DFT results

compound  symmetry  case  theory  remark  result  expt.
Sb2S2Te  I4/mmm  -  PBE+D3(BJ)  -  volume 24.6 Å³/atom  -
hexagonal gallium arsenide  #186  cell parameters taken from InAs  DFT-PBE  -  mean distance to the nearest neighbour 2.669 Å; mean distance from the Ga site to its 4 nearest neighbours 2.673 Å  -
tetragonal GeZrO$_{3}$  #99  -  mBJ  -  theoretical band gap 2.27 eV  -
hexagonal vanadium monoselenide  #194  -  DFT-PBE  not the ground state  volume 17.8 Å³/atom  volume 16.59 Å³/atom (diffraction)
B1 lutetium monosulfide  -  -  PET-OMat-S (machine-learned potential)  without LO-TO splitting  highest zone-center phonon 282 cm-1  -
TaNbN2  P-6m2  -3.6% biaxial strain in the (0001) plane  DFT (LDA)  -  density of states within about 0.2 eV of the Fermi level 0.065 states/eV per atom  -
2H-tin disulfide  -  -  r2SCAN+D3(BJ)  -  volume 22.9 Å³/atom  -
Ba2SbTaS6  R-3  -  DFT-PBE  -  density 4.937 g/cm³; mean distance to the nearest neighbour 2.618 Å; lattice constant a 7.280 Å; lattice constant c 16.92 Å; mean distance from the Sb site to its 6 nearest neighbours 2.706 Å  -